r2SCAN+rVV10 run on NiNbS4 (space group P-6m2) finished: electronic density of states near the Fermi level (within about 0.2 eV) = 0.509 states/eV per atom
rev-vdW-DF2 run on PbCdSiTe4 (space group R3m) finished: electronic density of states near the Fermi level (within about 0.2 eV) = 0.600 states/eV per atom
r²SCAN run on NbWAsP3 (space group Cm), +2.4% biaxial strain in the (001) plane finished: electronic density of states near the Fermi level (within about 0.2 eV) = 0.422 states/eV per atom
TPSS run on AlW (space group P3m1) finished: electronic density of states near the Fermi level (within about 0.2 eV) = 0.654 states/eV per atom
RPBE run on CsCl-type RhFe finished: electronic density of states near the Fermi level (within about 0.2 eV) = 1.020 states/eV per atom, avg. Fermi velocity vF = 2.889 10⁵ m/s, degree of spin polarisation around EF = -81.87 %, maximum site-projected spin moment = 3.275 μ_B; vs lab value: ordered moment = 3.3 μB (for Fe, neutron diffraction)
WC run on HfTaC (space group P3m1), on the lattice of TiTaC finished: electronic density of states near the Fermi level (within about 0.2 eV) = 0.771 states/eV per atom, avg. Fermi velocity vF = 3.406 10⁵ m/s
GGA-PBE run on Ni4SiGe3 (space group I4mm) finished: electronic density of states near the Fermi level (within about 0.2 eV) = 0.324 states/eV per atom
GGA-PBE run on MnFePt6 (space group P4/mmm), +1.6% biaxial strain in the (100) plane, other dimensions held finished: electronic density of states near the Fermi level (within about 0.2 eV) = 0.815 states/eV per atom, degree of spin polarisation around EF = 3.46 %, maximum site-projected spin moment = 3.854 μ_B
GGA-PBEsol run on CoNi2 (space group P-3m1), +2.25% shear strain between [1-100] and [0001] finished: electronic density of states near the Fermi level (within about 0.2 eV) = 1.185 states/eV per atom, avg. Fermi velocity vF = 3.076 10⁵ m/s, degree of spin polarisation around EF = -73.66 %, maximum site-projected spin moment = 1.666 μ_B, strain energy Es = 1.543 meV atom⁻¹, shear stress σs = 2.104 GPa
GGA-PBE run on Fe2PBr (space group R-3m) (remark: doubtful) finished: electronic density of states near the Fermi level (within about 0.2 eV) = 0.720 states/eV per atom, degree of spin polarisation around EF = -41.35 %
GGA-PBE run on TbNiSi2 (space group Cmcm), on the lattice of LaNiSi2 finished: electronic density of states near the Fermi level (within about 0.2 eV) = 1.452 states/eV per atom, degree of spin polarisation around EF = -69.80 %, maximum site-projected spin moment = 5.721 μ_B
GGA-PBEsol run on RbBiO3 (space group Pm-3m) (remark: doubtful) finished: electronic density of states near the Fermi level (within about 0.2 eV) = 0.430 states/eV per atom
r²SCAN run on TiRu (space group Pm-3m), on the lattice of ZrRu finished: electronic density of states near the Fermi level (within about 0.2 eV) = 0.227 states/eV per atom, avg. Fermi velocity vF = 5.994 10⁵ m/s, polycrystalline shear modulus in the Voigt-Reuss-Hill approximation = 69.24 GPa, E_VRH = 166.7 GPa, elastic modulus C11 = 245.2 GPa, elastic modulus C12 = 18.08 GPa
revPBE run on α-Ti (space group P63/mmc) finished: electronic density of states near the Fermi level (within about 0.2 eV) = 1.112 states/eV per atom, avg. Fermi velocity vF = 2.681 10⁵ m/s
AM05 run on rock-salt NbC (space group Fm-3m) finished: electronic density of states near the Fermi level (within about 0.2 eV) = 0.366 states/eV per atom, avg. Fermi velocity vF = 8.076 10⁵ m/s, polycrystalline shear modulus in the Voigt-Reuss-Hill approximation = 208.4 GPa, E_VRH = 514.5 GPa, elastic modulus C11 = 708.5 GPa, elastic modulus C12 = 130.0 GPa; vs lab value: shear modulus = 198 GPa (room-temperature experiment of Brown et al. 1966), Young's modulus = 580 GPa, C11 = 620 GPa (rock salt, single crystal), C12 = 200 GPa (rock salt, single crystal)
LDA run on LaFeO3 (space group Imma), at 3 GPa finished: electronic density of states near the Fermi level (within about 0.2 eV) = 0.463 states/eV per atom, degree of spin polarisation around EF = -66.17 %, maximum site-projected spin moment = 2.802 μ_B; vs lab value: LaFeO3 (Pnma) at ambient pressure: ordered moment = 4.4 μB (for Fe, 110 K, neutron powder diffraction)
r²SCAN run on CdCu2O3 (space group P3m1) finished: electronic density of states near the Fermi level (within about 0.2 eV) = 0.549 states/eV per atom, degree of spin polarisation around EF = -84.17 %, maximum site-projected spin moment = 0.618 μ_B
GGA-PBE run on AgPdSn (space group I4/mmm) finished: electronic density of states near the Fermi level (within about 0.2 eV) = 0.334 states/eV per atom
GGA-PBEsol run on Sc2PBr (space group P4/mmm), at 12 GPa finished: electronic density of states near the Fermi level (within about 0.2 eV) = 1.062 states/eV per atom, avg. Fermi velocity vF = 2.995 10⁵ m/s
GGA-PBE run on ReMoS2Se2 (space group P3m1) finished: electronic density of states near the Fermi level (within about 0.2 eV) = 0.472 states/eV per atom
AM05+U run on KLaV2O6 (space group P4/mmm) finished: electronic density of states near the Fermi level (within about 0.2 eV) = 0.235 states/eV per atom, maximum site-projected spin moment = 1.140 μ_B
LDA run on B2 RuAl finished: electronic density of states near the Fermi level (within about 0.2 eV) = 0.749 states/eV per atom, avg. Fermi velocity vF = 5.834 10⁵ m/s
vdW-DF-C09 run on KLaZrNbO6 (space group F-43m) finished: electronic density of states near the Fermi level (within about 0.2 eV) = 0.248 states/eV per atom
r²SCAN run on ZrTiSn2 (space group Pmn21), -2.25% biaxial strain in the (010) plane (remark: doubtful) finished: electronic density of states near the Fermi level (within about 0.2 eV) = 0.365 states/eV per atom
MS2 run on NbSnSe2Te2, sheet finished: electronic density of states near the Fermi level (within about 0.2 eV) = 0.414 states/eV per atom
LDA run on Nb3WS4Se4, sheet finished: electronic density of states near the Fermi level (within about 0.2 eV) = 0.621 states/eV per atom
LDA run on RuCuAl2 (space group P4/mmm), -3% biaxial strain in the (100) plane finished: electronic density of states near the Fermi level (within about 0.2 eV) = 0.286 states/eV per atom, avg. Fermi velocity vF = 6.824 10⁵ m/s, strain energy Es = 20.30 meV atom⁻¹, mean in-plane stress σ∥ (positive = tensile) = -8.782 GPa
GGA-PBE run on Pb2Si3C2Ge3 (space group R3m) finished: electronic density of states near the Fermi level (within about 0.2 eV) = 0.201 states/eV per atom
GGA-PBE run on C15 ZrFe2 (space group Fd-3m), -2.25% uniaxial strain along [110] finished: electronic density of states near the Fermi level (within about 0.2 eV) = 0.856 states/eV per atom, degree of spin polarisation around EF = -15.40 %, maximum site-projected spin moment = 1.771 μ_B; vs lab value: unstrained ZrFe2 (MgCu2 type, Fd-3m): ordered moment = 1.56 μB (for Fe)
SCAN run on WSnS4 (space group Cmmm), at 3 GPa finished: electronic density of states near the Fermi level (within about 0.2 eV) = 0.338 states/eV per atom
GGA-PBE run on rock-salt TaC finished: electronic density of states near the Fermi level (within about 0.2 eV) = 0.315 states/eV per atom, avg. Fermi velocity vF = 9.639 10⁵ m/s, polycrystalline shear modulus in the Voigt-Reuss-Hill approximation = 226.9 GPa, E_VRH = 553.1 GPa, elastic modulus C11 = 740.9 GPa, elastic modulus C12 = 121.6 GPa; vs lab value: shear modulus = 220 GPa (B1, 300 K), Young's modulus = 560 GPa, C11 = 550 GPa (B1, single crystal, neutron data), C12 = 150 GPa (B1, single crystal, neutron data)
GGA-PBEsol run on CdGeAs4P2 (space group P-6m2), at 12 GPa finished: electronic density of states near the Fermi level (within about 0.2 eV) = 0.265 states/eV per atom